First-principles data

Ca3AsBrCl2 in No. 123 | DFT-PBEsol | direction-averaged hole mass m_h (harmonic mean) 0.371 mₑ | Hill shear modulus 26.10 GPa | E_Hill 64.34 GPa | second-order elastic constant C11 93.66 GPa | second-order elastic constant C12 11.37 GPa
ordered Mg0.75Zn0.25Se0.25Te0.75 in No. 156 | PET-OMat-S (machine-learned potential) | Hill shear modulus 14.28 GPa | E_Hill 38.09 GPa | second-order elastic constant C11 59.26 GPa | second-order elastic constant C12 30.95 GPa | second-order elastic constant C13 23.74 GPa | second-order elastic constant C33 67.68 GPa
Ni5Ag3 intermetallic in No. 25 | DFT-PBEsol | net magnetic moment μ 0.3 μB per atom
TlF (thallous fluoride) in No. 57 | r2SCAN+rVV10 | calculated energy band gap 3.1 eV
Ga4In3SbAs6 in No. 8 | PET-OMat-S (machine-learned potential) | mean atomic volume 27 Å³ per atom
rubidium manganese hydride Rb3MnH6 in No. 225 | PET-OMat-S (machine-learned potential) | polycrystalline longitudinal sound velocity 3.575 km/s | polycrystalline shear wave velocity 2.114 km/s | Debye temperature from elastic wave velocities 271.2 K
Zr3Ru intermetallic in No. 223 | hybrid DFT (HSE06) | calculated energy band gap 0.0 eV
Ru6AgCu in C2/m | DFT-PBEsol | calculated energy band gap 0.0 eV
C26H12S8 in P-1 | rVV10 (remark: doubtful) | m_e* 2.96 mₑ
kesterite Cu2ZnSiS4 in I-4 | DFT (r2SCAN) | calculated energy band gap 2.1 eV; vs measured: Cu2ZnSiS4 (wurtz-stannite, Pmn21): band gap 3.1 eV (indirect, E parallel to c, extrapolated to 0 K)
hafnium platinum oxide HfPtO4 in No. 65, started as Cmmm | SevenNet-0+D3(BJ) (machine-learned potential) | Hill shear modulus 67.21 GPa | E_Hill 182.5 GPa | ΔE (vs. I41md phase) 9.71 meV atom⁻¹ | Voigt-Reuss-Hill Poisson ratio ν_VRH 0.358 | polycrystalline longitudinal sound velocity 5.474 km/s | polycrystalline shear wave velocity 2.575 km/s
Ti5Pb3 in P63/mcm | rSCAN | density of states within about 0.4 eV of the Fermi energy 0.959 states/eV per atom
titanium cobalt germanide TiCoGe in No. 189 | DFT (r2SCAN) (remark: doubtful: it relaxed to a cell whose proportions differ from the given one's by over 8%) | second-order elastic constant C13 142.7 GPa | second-order elastic constant C33 205.7 GPa | second-order elastic constant C44 126.0 GPa | maximum local spin moment 1.392 μB | Voigt-Reuss-Hill Poisson ratio ν_VRH 0.279 | polycrystalline longitudinal sound velocity 6.215 km/s
AgCuPd2La2Ca2 in No. 8, at 0.5 GPa | hybrid DFT (HSE06) | calculated energy band gap 0.0 eV
Sn3Cl2Br4 in No. 164 | HSE06+BSE | median of the energy distribution of optical transitions 4.687 eV
UIr intermetallic in No. 14, +4.5% uniaxial strain along [010], other dimensions held | optPBE-vdW | density of states within about 0.4 eV of the Fermi energy 2.505 states/eV per atom | degree of spin polarisation around E_F 53.28 % | maximum local spin moment 1.615 μB; vs measured: unstrained UIr (P21/c): ordered moment 0.6 μB (for U)
titanium platinum selenide Ti2PtSe6 in No. 12, at 4.5 GPa | rVV10 | density of states within about 0.2 eV of the Fermi energy 0.254 states/eV per atom
ordered Hf0.5Ti0.5VGe in No. 65 | DFT-PBEsol | E_form -0.6 eV per atom
lanthanum chromium oxide LaCr7O12 in No. 204 | MACE-MPA-0 (machine-learned potential) (remark: without LO-TO splitting) | highest optical phonon frequency at Γ 523 cm⁻¹
Ag2Sb2MnS6 in No. 12 | DFT (r2SCAN) | polycrystalline longitudinal sound velocity 4.143 km/s | polycrystalline shear wave velocity 2.138 km/s | Debye temperature from elastic wave velocities 257.9 K
SrNi2O6 in P-31m | TM | mean atomic volume 12 Å³ per atom
BaAg2 intermetallic in No. 191 | DFT-PBEsol | bulk modulus B 39 GPa
zirconium hafnium platinum selenide Zr2Hf2PtSe10 in No. 156, -1.5% uniaxial strain along [11-20] | rev-vdW-DF2 | mean atomic volume 24 Å³ per atom
Al7P2N3Sb2 in No. 8 | PET-MAD-S 1.6 (machine-learned potential) | Hill shear modulus 54.62 GPa | E_Hill 139.0 GPa | Voigt-Reuss-Hill Poisson ratio ν_VRH 0.273 | polycrystalline longitudinal sound velocity 6.822 km/s | polycrystalline shear wave velocity 3.815 km/s | Debye temperature from elastic wave velocities 492.2 K